Computed values

According to MACE-MPA-0 (machine-learned potential), CuW (No. 123) has a V/N of 14.0 Å3/atom.
At the DFT (PBEsol) level, Pb2ScNbO6 (lead scandium niobate) (No. 123) shows a V/N of 13.3 Å3/atom.
At the DFT (PBEsol) level, In4AlGaAs2Sb4 (No. 8) (biaxial ε∥ = +1%, (010) plane) shows a V/N of 30.8 Å3/atom.
At the DFT (PBE) level, Fe3CoNi2 (No. 12) (-1% uniaxial strain parallel to [001]) shows a V/N of 11.3 Å3/atom.
At the PBE+D3(BJ) level, Al4Se3S (No. 156) shows a V/N of 23.7 Å3/atom.
According to EAM (force field), Fe4Co3Ni (No. 25) (biaxial ε∥ = -2%, (010) plane) has a V/N of 11.0 Å3/atom.
At the DFT (r2SCAN) level, CuInC2O6 (R-3) (at 1.5 GPa) shows a V/N of 10.3 Å3/atom.
At the DFT (PBEsol) level, SrCdF4 (No. 123) shows a V/N of 14.4 Å3/atom.
At the vdW-DF2 level, rock salt scandium nitride shows a V/N of 12.1 Å3/atom. In experiments on ScN (Fm-3m), the volume is 11.39 Å³/atom (diffraction).
At the PET-OMat-S (machine-learned potential) level, HfVO4 (No. 26) shows a V/N of 18.6 Å3/atom.
According to DFT (r2SCAN), NbRh (No. 51) (-1% uniaxial strain parallel to [010]) has a V/N of 15.7 Å3/atom. When unstrained NbRh (Pmma) is measured, the volume is 15.25 Å³/atom (diffraction).
At the DFT (PBE) level, Ti2ZrN3 (P-3m1) shows a V/N of 10.4 Å3/atom.
According to RPBE, cubic Laves phase HfZn2 has a V/N of 16.9 Å3/atom. As measured, it has a volume of 16.34 Å³/atom (diffraction).
At the PW91 level, TlAlH4 (No. 140) (biaxial ε∥ = +4.5%, (001) plane) shows a V/N of 12.6 Å3/atom.
At the DFT (LDA) level, MgIn3 (P4/mmm) (started as Cmmm) shows a V/N of 23.7 Å3/atom.
According to DFT (LDA), YAsTeSe (No. 160) has a V/N of 25.8 Å3/atom.